DFT results

formula; symmetry; system; functional; result; expt.
rhombohedral graphite (carbon); -; -; GFN1-xTB (tight binding); volume 8.5 Å³ per atom; volume 8.74 Å³/atom (diffraction)
SiO2 (silica); P6322; shear strain of +1.12% between the [11-20] and [1-100] directions; HSE06; calculated band gap 7.29 eV; unstrained SiO2 (phase not stated): band gap 9.0 eV (indirect)
Ni2PdSn4; R-3m; at p = 12 GPa; HSE12; calculated band gap 0.00 eV; -
AuBiS2; R-3m; +0.75% biaxial strain in the (0001) plane; HSE06; calculated band gap 1.20 eV; -